formula; space group; case; functional; remark; result; experimental value
ordered Rb0.5K0.5Ba3; P-6m2; -; GGA-PBE; -; calculated band gap 0.00 eV; -
strontium chromium hafnium oxide Sr2CrHfO6; Fm-3m; Sc at the Cr position (Sc(Cr)), substituted fraction x = 1/4; r²SCAN; -; "density of states within about 0.4 eV of the Fermi level 0.183 states/eV per atom; spin polarisation near the Fermi level 94.69 %; net spin moment of the cell 5 μB; largest spin moment on one atom 1.754 μB"; -
(110)-oriented sphalerite-type cadmium selenide surface; -; t_film = 11.0 Å; PET-MAD-S 1.6 (machine-learned potential); -; surface energy 0.37 J/m2; -
NiO; Fm-3m; (001) surface, 8.2 Å film; GGA-PBEsol; doubtful; "mean distance to the nearest neighbour 1.970 Å; distance between the film's outermost nuclei 6.424 Å; shortest distance between two atoms 1.938 Å"; -
triiron aluminide; Fm-3m; -; DFT-LDA; doubtful: the average over energy may be far from the value at the Fermi level itself, and can even change the other way; "density of states within about 0.4 eV of the Fermi level 1.177 states/eV per atom; spin polarisation near the Fermi level -3.48 %"; -
TaAs; I41md; -; optB88-vdW; -; volume 17.7 Å³/atom; -
Ca3NSb; Pm-3m; -; WC; -; volume 22.3 Å³/atom; volume = 22.87 Å³/atom (diffraction)
TaWMo; Fmm2; -; GGA-PBE; -; "lattice constant a 3.210 Å; lattice constant b 4.586 Å; lattice constant c 13.55 Å; density 15.35 g/cm³; mean distance to the nearest neighbour 2.741 Å; shortest distance between two atoms 2.715 Å"; -
Cd2AsCl; R3m; -; PET-OMat-S (machine-learned potential); -; formation energy -0.46 eV/atom; -
Ca-Zr-Bi compound CaZrBi2; R-3m; (11-20)-oriented surface, t_film = 4.3 Å; PET-OMAD-S (machine-learned potential); -; surface energy 0.63 J/m2; -
MgGe2O5; P-1; -; GGA-PBE; -; volume 10.7 Å³/atom; -
niobium molybdenum arsenide NbMoAs2; Imm2; (100)-oriented surface, t_film = 8.3 Å; GGA-PBE; -; density of states within about 0.2 eV of the Fermi level 0.835 states/eV per atom; -
Mo2W2S7Te; P3m1; neutral Mo monovacancy (V(Mo)) (next to 3 S and 3 Te), simulation box of 36 atoms; r²SCAN; -; calculated gap between filled and empty levels 0.000 eV; -
(001)-oriented pyrite-type palladium diselenide surface; -; t_film = 9.4 Å; RPBE; doubtful: it includes the strain energy of another functional's geometry; surface energy 0.01 J/m2; -
ordered NaBr0.75Cl0.25; Pm-3m; -; rVV10; -; "calculated widest gap near the Fermi level 3.918 eV; calculated gap between filled and empty levels 3.918 eV"; -
trigonal tellurium; P3_121; neutral vacancy (V(Te)), simulation box of 27 atoms; PBEsol+D3; -; calculated gap between filled and empty levels 0.000 eV; -